We ran r²SCAN+rVV10 on calcium tin telluride (Ca2Sn5Te8) (P4/mmm, no. 123) and found that its compression modulus is 43 GPa. When a L10 PtZn(101) slab (slab: large) is calculated with DFT (r2SCAN), the DFT-r2SCAN adsorption energy of atomic hydrogen is -0.47 eV, the DFT-r2SCAN adsorption energy of atomic sulfur is -1.25 eV and the E_ads(H) − E_ads(S) (r2SCAN) is 0.77 eV. When the (210) surface plane of lanthanum manganese titanium oxide (LaMnTi2O6) (P42/nmc, no. 137) is calculated with DFT (r2SCAN), the surface energy γ is 1.46 J m⁻². When the (001) surface plane of Fe2Cu intermetallic (C2/m, no. 12) (slab: large) is calculated with RPBE, the H adsorption energy (RPBE) is -0.04 eV, the Cl adsorption energy (RPBE) is -0.79 eV and the RPBE adsorption energy difference E_ads(H) − E_ads(Cl) is 0.74 eV. We ran DFT (r2SCAN) on RaZrTi5O3N5 (I4/mmm, no. 139) and found that its net magnetization is 0.00 Bohr magnetons per atom. We ran hybrid DFT (HSE06) on MgInAsTe (Pmn21) and found that its calculated min. direct gap is 1.52 eV and its calculated band-gap energy (incl. SOC) is 1.36 eV. When cadmium indium tin phosphide (CdIn2SnP4) (I-4, no. 82) is calculated with r²SCAN+rVV10, the density is 4.79 g/cm³, the formation energy with respect to competing phases is 7 meV/atom and the cohesive energy per atom is 3.28 eV/atom. When the (100) surface plane of tantalum vanadium oxide (TaVO5) (P2/c, no. 13) is calculated with r²SCAN+U+rVV10, the valence band maximum below the vacuum level is 9.28 eV. We ran r²SCAN+rVV10 on Mg7Sc14Zr2Te28Se4 (Cmm2, no. 35) and found that its ΔEf is -1.32 eV/atom. When ThCu4In (F-43m) is calculated with DFT (r2SCAN), the mean atomic volume is 16.5 Å³/atom. We ran hybrid DFT (HSE06) on Ba2InNbO6 (Fm-3m) and found that its ΔEf is -2.70 eV/atom. When LiCr4Tc(CO)20(C2HNF2)3(CN)F2 (P1, no. 1) is calculated with r²SCAN+rVV10, the density is 2.16 g/cm³, the formation energy with respect to competing phases is 539 meV/atom and the cohesive energy per atom is 5.46 eV/atom. When strontium iron oxide (SrFeO4) (P21/c, no. 14) is calculated with r²SCAN+U, the mean atomic volume is 14.2 Å³/atom. When barium magnesium telluride (Ba2MgTe3) (Pnma, no. 62) is calculated with DFT (r2SCAN), the calculated min. direct gap is 1.97 eV. We ran DFT (r2SCAN) on WO3 (Imm2) and found that its mean atomic volume is 13.6 Å³/atom. In experiments on WO3 (P21/c), the volume is 13.24 Å³/atom (diffraction). When niobium carbide (Nb7C6) (C2/m, no. 12) is calculated with DFT (r2SCAN), the calculated E_gap is 0.00 eV. We ran DFT (r2SCAN) on a LaCuOI2(013) slab (P21/m, no. 11) (remark: perhaps lowered by a distortion) and found that its surface energy γ is 0.35 J m⁻². We ran r²SCAN+rVV10 on KLa4Ti12Bi18 intermetallic (Fmm2, no. 42) and found that its mean atomic volume is 26.4 Å³/atom. When PtCuAu6 intermetallic (Fm-3m, no. 225) is calculated with DFT (r2SCAN), the mean atomic volume is 16.6 Å³/atom. We ran DFT (r2SCAN) on the (201) surface plane of sodium lanthanum titanium oxide (NaLaTi2O6) (Cmmm, no. 65) and found that its surface energy γ is 1.14 J m⁻². When potassium bismuth sulfide (K3BiS3) (P213, no. 198) is calculated with DFT (r2SCAN), the ΔEf is -1.14 eV/atom. When Lu7Pd6 intermetallic (Pmm2, no. 25) is calculated with r²SCAN+rVV10 (remark: the magnetic order is undecided), the highest magnetic moment on any atom is 0.20 μ_B, the magnetization is 0.00 T, the absolute spin polarisation at the Fermi level is 0.00 % and the energy change from FM to the most stable non-FM ordering is -1 meV per magnetic atom. We ran DFT (r2SCAN) on BaLaPd6 intermetallic (P4/mmm, no. 123) and found that its shear modulus is 34 GPa and its Young's modulus of elasticity is 91 GPa. We ran DFT (r2SCAN) on tungsten manganese silicide (WMn3Si4) (R3, no. 146) and found that its compression modulus is 162 GPa. When a CuAl3PN5(401) slab (C2221, no. 20) is calculated with r²SCAN+rVV10 (remark: may be polar), the surface energy γ is 2.69 J m⁻². When Li2Sn2Te3 (P-3m1) is calculated with DFT (r2SCAN), the compression modulus is 36 GPa. We ran DFT (r2SCAN) on TiRe2 (I4/mmm) and found that its shear modulus is 142 GPa and its Young's modulus of elasticity is 367 GPa. When a Ba2LuBO2N2(100) slab (C2/m, no. 12) is calculated with DFT (r2SCAN), the surface energy γ is 0.95 J m⁻². We ran DFT (r2SCAN) on YWSbO6 (P2/c, no. 13) and found that its compression modulus is 51 GPa. We ran r²SCAN+rVV10 on Cs16Cd8OTe15 (Pmn21, no. 31) and found that its net magnetization is 0.00 Bohr magnetons per atom. We ran r²SCAN+rVV10 on Hf4Nb8TlSi12Sb8Te4 (I4/mmm, no. 139) and found that its ΔEf is -0.57 eV/atom. When lithium gadolinium aluminum oxide (Li2GdAlO4) (I-42m, no. 121) is calculated with hybrid DFT (HSE06) (remark: the magnetic order is undecided), the net magnetization is 0.00 Bohr magnetons per atom.